Computed values

Ga2SeTe2 [Cc], (010) in-plane biaxial strain of -1.5%, no out-of-plane cell relaxation / evGW0@r2SCAN / calculated direct band gap 2.179 eV [measured: unstrained Ga2SeTe2 (defect zincblende with ordered vacancy planes, F-43m): band gap 1.22 eV (optical transmission and reflectance)]
AlAuS2 [R-3m] / hybrid DFT (HSE06) / calculated direct band gap 3.075 eV / harmonic mean of the directional hole effective masses 0.583 m0
CdO3Sr2 [I4/mmm], at 8 GPa / DFT (LDA) / calculated direct band gap 2.052 eV
HgGeF6 [R-3] / hybrid DFT (HSE06) / calculated direct band gap 4.896 eV
Br3Cs5FH [Cm] / WC / calculated direct band gap 3.241 eV
PbS3Sn2 [P-3m1], cell parameters taken from PbSn2Se3 / hybrid DFT (HSE06) / calculated direct band gap 0.381 eV
Na3ClF2 [P-3m1] / r2SCAN+rVV10 / calculated direct band gap 4.623 eV
CdMgO3Zn [P1] / hybrid DFT (HSE06) / calculated direct band gap 2.500 eV
AlIn3S2Se4 [Cm], on the lattice of AlGa3S2Se4 / LMBJ / calculated direct band gap 2.335 eV
Cl4SW [P-1], at 2 GPa / HSE06+D3(BJ) / calculated direct band gap 2.597 eV
B2CTe [I-42d] / M05 / calculated direct band gap 1.458 eV
BrLa3O4 [P4/mmm], cell parameters taken from Ac3O4Br / AM05 / calculated direct band gap 3.371 eV
Cl3Ga [P-1], at 1.5 GPa / GW (G₀W₀@r2SCAN) / calculated direct band gap 6.746 eV
F4KMgTl [I4mm] / optB88-vdW / calculated direct band gap 4.128 eV
BaCaCdSe3 [Cmcm] / hybrid DFT (HSE06) / calculated direct band gap 2.746 eV
GaIn3Se4 [R3m] / RS-DDH / calculated direct band gap 1.156 eV
FH2K2Na [Cm] / GW (G₀W₀@r2SCAN) / calculated direct band gap 6.450 eV
YAuSSe [Cmm2] / DFT (PBEsol) / calculated direct band gap 0.485 eV
BrCl3Hf [Pmn21] / rev-vdW-DF2 / calculated direct band gap 4.365 eV
Pb2ZnSn2S5 [R-3m], on the lattice of Pb2CdSn2S5 / hybrid DFT (HSE06) / calculated direct band gap 0.554 eV
chalcopyrite GaLiSe2 / evGW0@r2SCAN / calculated direct band gap 3.908 eV [measured: band gap 3.4 eV (powder, optical band gap)]
Ag2CdGeSe2Te2 [C2], +0.5% uniaxial strain parallel to [010] / M06-SX / calculated direct band gap 0.861 eV
HfS4Zr [P2/m] / CAM-B3LYP / calculated direct band gap 4.504 eV
Cd4STe4Zn [R3m], (11-20) in-plane biaxial strain of -1.5%, no out-of-plane cell relaxation / DFT (LDA) / calculated direct band gap 0.275 eV
h-BN, +0.5% uniaxial strain parallel to [11-20] / hybrid DFT (HSE06) / calculated direct band gap 5.940 eV [measured: BN (hexagonal (layered), P63/mmc): smallest direct gap 6.42 eV (film, 300 K, photocurrent excitation spectroscopy)]
GaH4InRb2 [Amm2], cell parameters taken from K2InGaH4 / DFT (LDA) / calculated direct band gap 1.067 eV
Cd2Te5Zn3 [I-4m2], +1.2% [100]/[001] shear strain / AM05 / calculated direct band gap 0.964 eV [measured: Cd0.4Zn0.6Te (alloy, zinc blende, F-43m): optical gap 1.7 eV (film, direct; thermally evaporated, annealed at 400 C in Ar, UV-VIS-NIR spectroscopy)]
GaN6Sc2Y3 [P4/mmm] / HSE12 / calculated direct band gap 1.521 eV / Voigt–Reuss–Hill shear modulus 139.2 GPa / VRH Young's modulus 335.6 GPa / elastic modulus C11 381.5 GPa / elastic modulus C12 76.77 GPa / elastic modulus C13 107.8 GPa
I6K2LaTl [R3], cell parameters taken from K2YTlI6 / hybrid DFT (HSE06) / calculated direct band gap 3.977 eV
Na2YBiO4 [P2/m], at 2.5 GPa / evGW0@PBEsol / calculated direct band gap 3.728 eV
Ag2GeMgSe2Te2 [C2], cell parameters taken from Ag2CdGeSe2Te2 / evGW0@r2SCAN / calculated direct band gap 1.001 eV
BrGeI2In [Cm] / DFT (PBEsol) / calculated direct band gap 1.290 eV